Computed values

Q: What does MACE-MPA-0+D3(BJ) (machine-learned potential) give for lead tin titanium oxide (Pb$_3$SnTi$_2$O$_9$) in Cm (remark: without LO-TO splitting)?
A: The ω$_{max}$(Γ) is 779 cm⁻¹.

Q: What does GFN1-xTB (tight binding) give for CuPt-ordered In$_2$PAs in R3m (-1% uniaxial strain parallel to [0001]) (remark: without LO-TO splitting)?
A: The ω$_{max}$(Γ) is 328 cm⁻¹.

Q: What does DFT (PBEsol) give for hexagonal GaN (remark: without LO-TO splitting)?
A: The ω$_{max}$(Γ) is 678 cm⁻¹.
When it is measured, the highest zone-centre phonon is 692 cm⁻¹ (300 K, inelastic x-ray scattering).

Q: What does PET-OMat-S+D3(BJ) (machine-learned potential) give for yttrium scandium gallium nitride (YScGaN$_3$) in Imm2 (remark: without LO-TO splitting)?
A: The ω$_{max}$(Γ) is 585 cm⁻¹.

Q: What does DFT (PBE) give for AgCo2 in P-3m1 (remark: without LO-TO splitting)?
A: The ω$_{max}$(Γ) is 278 cm⁻¹.

Q: What does PET-MAD-S 1.6 (machine-learned potential) give for Ta2NbAsO10 in Amm2 (remark: without LO-TO splitting)?
A: The ω$_{max}$(Γ) is 1025 cm⁻¹.

Task: estimate the PET-OMAD-S (machine-learned potential) result for indium aluminum nitride (In$_4$AlN$_5$) in R3m (remark: without LO-TO splitting).
Answer: ω$_{max}$(Γ) 737 cm⁻¹

Task: estimate the DFT (PBEsol) result for SnGe$_3$Te$_4$ in R3m (remark: without LO-TO splitting).
Answer: ω$_{max}$(Γ) 132 cm⁻¹

Q: What does PET-OMAD-S (machine-learned potential) give for NiSi2 in Fm-3m (-2.4% uniaxial strain along [001], other dimensions held) (remark: without LO-TO splitting)?
A: The ω$_{max}$(Γ) is 351 cm⁻¹.

Task: estimate the MACE-MPA-0 (machine-learned potential) result for Pb$_2$SSe in P4/mmm (+2% uniaxial strain parallel to [001]) (remark: without LO-TO splitting).
Answer: ω$_{max}$(Γ) 80 cm⁻¹

Task: estimate the DFT (PBE) result for cubic Laves phase LaAl2 in Fd-3m (remark: without LO-TO splitting).
Answer: ω$_{max}$(Γ) 297 cm⁻¹

Q: What does DFT (PBE) give for Ca2ZrSnO6 in P4/mmm (remark: without LO-TO splitting)?
A: The ω$_{max}$(Γ) is 779 cm⁻¹.

Task: estimate the DFT (PBEsol) result for strontium titanium oxide (SrTiO$_3$) in Pm$\bar{3}$m (cell parameters taken from SrZrO$_3$) (remark: without LO-TO splitting).
Answer: ω$_{max}$(Γ) 414 cm⁻¹
In experiments on unstrained SrTiO3 (cubic perovskite, Pm-3m), the highest zone-centre phonon is 544 cm⁻¹ (single crystal, 300 K, infrared ellipsometry).

Task: estimate the PET-MAD-S 1.6 (machine-learned potential) result for lithium silver fluoride (Li$_2$AgF$_3$) in P6$_3$/mcm (remark: without LO-TO splitting).
Answer: ω$_{max}$(Γ) 534 cm⁻¹

Task: estimate the CHGNet 0.3.0 (machine-learned potential) result for potassium selenide (K$_2$Se$_3$) in Cmc2$_1$ (remark: doubtful: it relaxed to a cell whose proportions differ from the given one's by over 8%; without LO-TO splitting).
Answer: ω$_{max}$(Γ) 180 cm⁻¹

Task: estimate the PET-OMAD-S (machine-learned potential) result for cubic BaSnO$_3$ (+2.4% equibiaxial strain in (110), other strain components zero) (remark: without LO-TO splitting).
Answer: ω$_{max}$(Γ) 557 cm⁻¹
When BaSnO3 (cubic perovskite, Pm-3m) is measured, the highest zone-centre phonon is 723 cm⁻¹ (single crystal, LO3 mode, flux-grown, far-IR spectroscopy).

Q: What does SevenNet-l3i5 (machine-learned potential) give for Pd$_3$Ni$_3$Sn$_2$ intermetallic in Pmm2 (remark: without LO-TO splitting)?
A: The ω$_{max}$(Γ) is 222 cm⁻¹.

Q: What does DFT (PBE) give for CdMgSSe in P3m1 ((0001) plane strained biaxially by -0.75%) (remark: without LO-TO splitting)?
A: The ω$_{max}$(Γ) is 324 cm⁻¹.

Task: estimate the WC result for CuPt-ordered InGaSb$_2$ in R3m ((0001) plane strained biaxially by +1.5%) (remark: without LO-TO splitting).
Answer: ω$_{max}$(Γ) 204 cm⁻¹

Task: estimate the PET-OMat-S (machine-learned potential) result for α-Co ((0001) plane strained biaxially by +0.8%) (remark: without LO-TO splitting).
Answer: ω$_{max}$(Γ) 265 cm⁻¹

Task: estimate the PET-OMat-S (machine-learned potential) result for TiNbRu$_4$Al$_2$ intermetallic in R$\bar{3}$m (remark: without LO-TO splitting).
Answer: ω$_{max}$(Γ) 306 cm⁻¹

Q: What does PET-MAD-S 1.6 (machine-learned potential) give for TeS2 in P43212 (remark: without LO-TO splitting)?
A: The ω$_{max}$(Γ) is 352 cm⁻¹.

Task: estimate the DFT (PBEsol) result for tetragonal BaTiO3 in P4mm (remark: without LO-TO splitting).
Answer: ω$_{max}$(Γ) 524 cm⁻¹
Measurements on it find a highest zone-centre phonon of 519 cm⁻¹ (polycrystal, Raman).

Task: estimate the DFT (PBEsol) result for LiF in Fm-3m (+1.6% uniaxial strain along [001], other dimensions held) (remark: without LO-TO splitting).
Answer: ω$_{max}$(Γ) 308 cm⁻¹
Measurements on unstrained LiF (Fm-3m) find a highest zone-centre phonon of 305.2 cm⁻¹.